Within TM, Mg₃CdN₂O (P4/mmm) is found to have a volume of 12 Å³ per atom.
Within DFT-PBEsol, arsenopyrite-type iridium pernitride (under biaxial strain of -2.25% in the (100) plane) (remark: doubtful) is found to have a hole mass (harmonic mean over directions) of 0.434 m_e.
Experimentally, Ti2Pd3 (Cmcm) has a volume of 15.33 Å³/atom (diffraction). Within DFT-HSE06, Ti₂Pd₃ (Cmcm) is found to have a volume of 15 Å³ per atom.
Within DFT (LDA), MoTi₃S₄Se₄ (P3m1) is found to have a density of states within about 0.4 eV of the Fermi level of 0.423 states/eV per atom.
Within DFT-r2SCAN, Pd₃NiGe₄ (Pm) is found to have a density of states within about 0.2 eV of the Fermi level of 0.307 states/eV per atom.
MgCdTe₂ (P3̄m1) was studied in MACE-MPA-0 (machine-learned potential), where its bulk modulus equals 49 GPa.
Within rev-vdW-DF2, tetragonal Nb₅Ge₃ (at a pressure of 15 GPa) is found to have a density of states within about 0.4 eV of the Fermi level of 0.428 states/eV per atom.
ZnHgSi₂P₄ (I4̄) was studied in DFT (LDA), where its calculated band gap equals 1.5 eV.
Sc₄As₂PSe (P4/mmm) was studied in DFT-r2SCAN, where its energy of formation equals -1.7 eV per atom.
Within HSE06+D3(BJ), C₄₆H₂₆Br₆N₈O₁₂ (P1̄) (at a pressure of 3 GPa) is found to have a calculated band gap of 2.1 eV.
MoAg₄ (I4/mmm) was studied in PET-MAD-S 1.6 (machine-learned potential), where its energy of formation equals 0.3 eV per atom.
Within SCAN, silver aluminium selenide (P3m1) is found to have a mean electron mass of 0.13 electron masses.
Within DFT-PBEsol, Sr2CoO2ClI (I4mm) is found to have an energy of formation of -2.0 eV per atom.
Measurements on BaSi2 (orthorhombic, BaSi2 type, Pnma) at ambient pressure find a band gap of 1.3 eV (300 K, indirect; one of two listed values). Within DFT-HSE06, orthorhombic barium disilicide (at a pressure of 2 GPa) is found to have a calculated band gap of 1.3 eV.
Within DFT-PBEsol, Fe₂Pt₃Ni₂ (Cm) is found to have an energy of formation of -0.1 eV per atom.
Pb₃Ag₂Zn₂P₄ (P3̄m1) was studied in BLYP, where its calculated band gap equals 0.0 eV.
Within MACE-MPA-0 (machine-learned potential), Lu₂RuIr (Fm3̄m) (constrained to the Sc₂RuIr lattice) is found to have a bulk modulus of 225 GPa.
Sc4PtNi2Al (R-3m) (-1% biaxial strain in the (0001) plane) was studied in DFT-r2SCAN, where its strain normal to the (0001) plane equals 0.969 %.
CsRbPb2Br6 (P4/mmm) was studied in DFT-HSE06, where its calculated band gap equals 2.3 eV.
Within GW (G0W0 from PBE), Ge₄SSe₃ (Pm) (-1% [010] uniaxial strain) is found to have a calculated smallest direct gap of 1.230 eV.
MgYAu₂ (P4/mmm) was studied in DFT-PBEsol (remark: without LO-TO splitting), where its top optical phonon equals 238 cm⁻¹.
Li2ZnGeS4 (Ama2) was studied in DFT-PBEsol, where its mean electron mass equals 0.29 electron masses.
Within DFT-r2SCAN, SnGe₆Se₃Te₄ (R3m) is found to have a calculated smallest direct gap of 0.477 eV.
Within DFT-PBEsol, Zr₂Ta₃Cr (R3̄m) ([11̄00] axis strained by +2.4%, remaining dimensions unchanged) is found to have a density of states within about 0.2 eV of the Fermi level of 1.548 states/eV per atom, an energy relative to the unstrained cell of 7.381 meV/atom and a uniaxial stress, positive in tension of 5.391 GPa.
Within DFT-PBEsol, ZrW₂C₃ (Immm) is found to have an energy of formation of -0.2 eV per atom.
Within HSEsol, V6AlSn (P3) is found to have a density of states within about 0.4 eV of the Fermi level of 0.825 states/eV per atom.
HfW₃O₈ (C222) was studied in DFT-HSE06, where its calculated band gap equals 0.0 eV.
In the lab, unstrained ScF3 (Pm-3m) shows a refractive index of 1.401 (at 589 nm, only one index listed). scandium trifluoride (Pm3̄m) ([110] axis strained by -3%, remaining dimensions unchanged) was studied in DFT-PBEsol, where its lowest optical phonon at the zone centre (negative if imaginary) equals 98.75 cm⁻¹, its mean electronic relative permittivity equals 2.263 and its long-wavelength refractive index (mean over directions) equals 1.504.
Sr2HfTiSe6 (P4mm) (at 1.5 GPa) was studied in DFT-PBEsol, where its density of states within about 0.2 eV of the Fermi level equals 0.174 states/eV per atom.
Experimentally, Ba4AgAuO6 (Cmcm) at ambient pressure has a volume of 18.22 Å³/atom (diffraction). Ba4AgAuO6 (Cmcm) (at 15 GPa) was studied in PET-OMAD-S (machine-learned potential), where its volume equals 15 Å³ per atom.
Within SevenNet-0 (machine-learned potential), Y₃ZnGa₂ (I4/mmm) (under biaxial strain of +1.5% in the (001) plane) is found to have a volume of 23 Å³ per atom.
Within DFT-HSE06, Au₈InSn₂ (C2/m) is found to have a density of states within about 0.4 eV of the Fermi level of 0.275 states/eV per atom.